Computed values

sodium hafnate (Na₂HfO₃) (space group C2/c) by HSE -> calculated E_gap 5.14 eV
Sb2Te3 (space group C2/m) by rVV10 -> atomic volume 34.2 Å³/atom; vs measured: Sb2Te3 (R-3m): volume = 31.24 Å³/atom (diffraction)